CsHoCdTe3 (Cmcm): theory against experiment

Density. Calculations give 5.77 g/cm³ with r2SCAN meta-GGA, 6 g/cm³ with r2SCAN+rVV10 and 5.64 g/cm³ with DFT (PBE). In the lab it is 5.977 g/cm³ (orthorhombic, X-ray density).

Volume. Calculations give 38.07 Å³/atom with r2SCAN meta-GGA, 36.6 Å³/atom with r2SCAN+rVV10 and 38.95 Å³/atom with DFT (PBE). Experiment gives 36.72 Å³/atom (293 K, diffraction).